Calculated properties

When Pt4Ag in R-3m is calculated with r2SCAN, the rigidity modulus is 55 GPa and the Young's modulus is 152 GPa. When hexagonal C6O3N6 in P6_3/m is calculated with r2SCAN+rVV10, the calculated band gap is 2.57 eV. When tetragonal Nb4TaSr2O9 in P4/mmm is calculated with r2SCAN, the magnetic moment is 0.00 μ_B/atom. When rhombohedral SnHfO3(0001) surface in R-3 is calculated with r2SCAN+rVV10, the ionization potential is 5.27 eV. When the (100) surface of SrCa3Ti8F40 in Cm is calculated with r2SCAN, the surface energy is 0.18 J/m^2. When Ti3Cu2 in I4/mmm is calculated with r2SCAN, the Wulff shape elongation is 1.04, the ECS flatness is 1, the Wulff area ratio A_{hkl}/A_total for the dominant form is 28 %, the mean surface energy of the equilibrium morphology is 2.011 J/m^2, the nanoparticle formation energy (size 5 nm) is 0.162 eV atom⁻¹ and the equilibrium crystal shape (ECS) sphericity Ψ is 0.95. We ran HSE06 on orthorhombic Gd2OSe2 in Pnma and found that its calculated minimum direct energy gap is 2.50 eV and its calculated energy gap including spin-orbit interaction is 2.41 eV. We ran the study of doping limits (r2SCAN+rVV10, against HSE06's band edges) on ZnPSeS2 in C2/m and found that its n-type dopability limit below the conduction-band minimum (CBM) is 1.46 eV. When the (110) surface of Pt31AuS32 in Immm is calculated with r2SCAN, the surface energy is 1.07 J/m^2. When an interstitial nitrogen atom (N_i) in rhombohedral SrBaO2 in R-3m is calculated with r2SCAN, the binding energy for single-N insertion is -3.19 eV, the excess volume of the cell with one added N atom over the pristine cell is 15.3 Å^3 and the Δμ_tot of the cell upon incorporation of a single N atom is 1 μB. When tetragonal Al3Rh4Li(114) surface in I4/mmm is calculated with the study of adsorption in HSE06 (starting from r2SCAN's structures), the E_ads(H) from HSE06 is -0.77 eV, the E_ads(S) from HSE06 is -1.613 eV and the HSE06 adsorption energy of H relative to that of S is 0.84 eV. When cubic PdMn5S8 in F-43m is calculated with r2SCAN, the ρ is 4.15 g cm⁻³, the decomposition energy (negative if stable) is 36 meV atom⁻¹, the cohesive energy of the solid is 3.98 eV atom⁻¹ and the DOS(E_F) is 0.35 per eV per atom. When cubic TaScPb2O6 in Fm-3m is calculated with r2SCAN, the ρ is 9.09 g cm⁻³ and the cohesive energy of the solid is 6.04 eV atom⁻¹. We ran HSE06 on cubic MgTe in F-43m and found that its calculated minimum direct energy gap is 3.26 eV. Experiment gives it a band gap of 3.6 eV. When orthorhombic NbTiYO6 in Pna2_1 is calculated with r2SCAN+U, the atomic volume is 11.7 Å3/atom. We ran an optimally tuned hybrid (PBE-based) on orthorhombic V2Mg3O8 in Cmce and found that its calculated difference between the minimum direct gap and the fundamental gap with the optimally tuned hybrid functional is 0.01 eV, its tuned percentage of short-range HF exchange is 23.5 % and its second central moment of the Wannier function used in the tuning procedure is 0.99 Å². When monoclinic Sb2N5F11 in C2/c is calculated with r2SCAN+rVV10, the atomic volume is 14.0 Å3/atom. Measurements on it find a volume of 15.47 Å³/atom (diffraction). When triclinic MnBi15Y16O48 in P1 is calculated with r2SCAN, the ρ is 7.16 g cm⁻³ and the cohesive energy of the solid is 5.54 eV atom⁻¹. When orthorhombic Mg2TeO5 in Cmcm is calculated with r2SCAN, the ρ is 4.37 g cm⁻³, the decomposition energy (negative if stable) is 44 meV atom⁻¹ and the cohesive energy of the solid is 4.57 eV atom⁻¹. We ran RPBE on the (001) surface of GdNi9In2 in P4/mbm and found that its adsorption energy of atomic hydrogen at the GGA-RPBE level is -0.339 eV, its RPBE adsorption energy of CO is -1.40 eV and its E_ads(H) − E_ads(CO) (RPBE) is 1.06 eV. When rhombohedral Mg2TeSe(11-20) surface in R3m is calculated with r2SCAN+rVV10, the ionization potential is 5.98 eV. We ran r2SCAN+rVV10 on CdBeS2 in I-42d and found that its rigidity modulus is 35 GPa and its Young's modulus is 91 GPa. We ran r2SCAN on the (10-10) surface of Ti3SiC2 in P63/mmc and found that its workfunction is 4.01 eV. Experimentally, Ti3SiC2 (P63/mmc) has a work function of 5.07 eV. We ran r2SCAN on orthorhombic Tl2Pd3P in Cmcm and found that its magnetic moment is 0.00 μ_B/atom.